PBEsol gives Mg2AgH5 (magnesium silver hydride) (Cmcm) a mean electron effective mass of 0.55 electron masses.

B3LYP gives SrGe2I6 (C2/m) (+2% biaxial strain in the (001) plane, other dimensions held) a calculated smallest direct gap of 3.516 eV.

MACE-MPA-0 (machine-learned potential) predicts that the U-Co-Al compound UCoAl4 (P-62m) (under uniaxial strain of +2% in the [0001] direction) has a volume of 17 Å³ per atom. Experiment gives unstrained UCoAl4 (P-62m) a volume of 16.61 Å³/atom (293 K, diffraction).

r2SCAN predicts that HP2-SiS2 (P21/c) has a mean electron effective mass of 0.92 electron masses.

PET-OMAD-S (machine-learned potential) predicts that the Li-Au-Al compound LiAu2Al (Fm-3m) has a shear modulus (Hill average) of 36.05 GPa, a Young's modulus (Hill average) of 96.83 GPa, an elastic constant C11 of 124.5 GPa, an elastic constant C12 of 91.83 GPa, an elastic constant C44 of 60.75 GPa and a Poisson's ratio (Hill average) of 0.343.

PBEsol gives Nb3CoNi2Si3 (P3m1) (on the lattice of V3CoNi2Si3) a density of states within about 0.2 eV of the Fermi level of 0.460 states/eV per atom.

PBEsol+DMFT gives the Ta-Rh compound TaRh (Pmma) a calculated band gap of 0.0 eV. When TaRh (phase not stated) is measured, the band gap is 0 eV (a metal, no gap).

HSE06 gives ZrCo5 (F-43m) a calculated band gap of 0.0 eV.